DFT results

chalcopyrite ZnSnP2, uniaxial [001] strain of +1.5% by PBEsol → average transverse strain -0.492 %
AuCu5Sn4Bi2 (space group Cm) by r²SCAN → shortest Au–X distance (X in the first shell) 2.564 Å, distance from Au to its farthest first-shell neighbor 3.048 Å
HfTi2C3 (space group C2/m) by SevenNet-l3i5 (machine-learned potential) (remark: without LO-TO splitting) → ω_max(Γ) 741 cm^-1
ordered Hf0.25Ti0.75Si (space group Pmn2_1), Pmn21 configuration, 20% heteroatomic pairs by PBE → ΔHf -0.78 eV/atom
Ni2GaBi (space group Pmn2_1), -0.8% (001) biaxial strain by PBE → unit-cell parameter a 4.015 Å, b 6.178 Å, lattice parameter c 5.238 Å, mass per unit volume 10.12 g/cc, mean nearest-neighbour distance 2.536 Å, shortest Ni–X distance (X in the first shell) 2.457 Å
CdSnNAs (space group R3m) by PET-OMAD-S (machine-learned potential) → single-crystal elastic constant C11 63.13 GPa, single-crystal elastic constant C12 86.36 GPa, single-crystal elastic constant C13 61.39 GPa, single-crystal elastic constant C33 127.4 GPa, single-crystal elastic constant C44 13.88 GPa
Mg6ZnS7 (space group R-3m), -2.25% biaxial (0001) strain at constant perpendicular cell length by PBE → electron effective mass m* 0.42 m₀
VSiC2 (space group P3m1) by SevenNet-0 (machine-learned potential) → ΔHf 0.00 eV/atom
LiBiO2 (space group R-3m) by PBE → ΔHf -1.30 eV/atom
Ti2Sn2S5Te3 (space group Pm), +2.4% biaxial strain in the (001) plane by PBE+D3(BJ) → density of states within about 0.4 eV of the Fermi energy 0.400 states/eV per atom, E(ε) − E(0) 9.006 meV atom⁻¹, ⟨σ∥⟩ (tension positive) 2.432 GPa
Cs4SnS4 (space group P-43m), +1.5% uniaxial strain along [110] by PBE+SOC → theoretical minimum direct band gap 2.140 eV
W2MoSi6 (space group C222) by r²SCAN → min. optical phonon freq. at Γ (imag. as negative) 162.1 cm^-1
CoAs2 (space group Pnnm) by PBEsol → volume per atom 15.1 Å^3/atom [measured: CoAs2 (P21/c): volume = 15.42 Å³/atom (diffraction)]
CsCl-type MgSc by PBEsol → volume per atom 22.6 Å^3/atom
LiAg (space group Pm-3m), on the lattice of MgAg by PBE+SOC (remark: doubtful) → mean Fermi speed 9.042 10⁵ m/s
ordered Cd0.5Hg0.5Te (space group R3m) by HSE06 → theoretical E_gap 0.45 eV
MgSb2O6 (space group P42/mnm) by PET-OMat-S+D3(BJ) (machine-learned potential) → volume per atom 11.4 Å^3/atom [measured: volume = 10.97 Å³/atom (diffraction)]
GaAs (space group P6_3/mmc) by PBEsol+D3(BJ) → theoretical E_gap 0.00 eV [measured: GaAs (phase not stated): band gap = 1.43 eV (near room temperature)]
Nb3VSe8 (space group P3m1) by RPBE (remark: doubtful: it includes the strain energy of another functional's geometry) → ΔHf -0.67 eV/atom
Laves phase KBi2 by PBEsol (remark: doubtful) → density of states within about 0.2 eV of the Fermi energy 0.614 states/eV per atom
NiAl2 (space group Fm-3m) by PBEsol → min. optical phonon freq. at Γ (imag. as negative) 278.9 cm^-1
InGaAsSb (space group Pmm2), +1.5% biaxial strain in the (010) plane, other dimensions held by PBEsol+D3(BJ) → E(ε) − E(0) 4.611 meV atom⁻¹, ⟨σ∥⟩ (tension positive) 1.954 GPa
Pt3CdO6 (space group Cmmm) by r²SCAN → electron effective mass m* 2.53 m₀
YSi2NbO8 (space group I-4), +1.5% (100) biaxial strain by PBE → hole effective mass (harmonic mean over directions) 1.463 m₀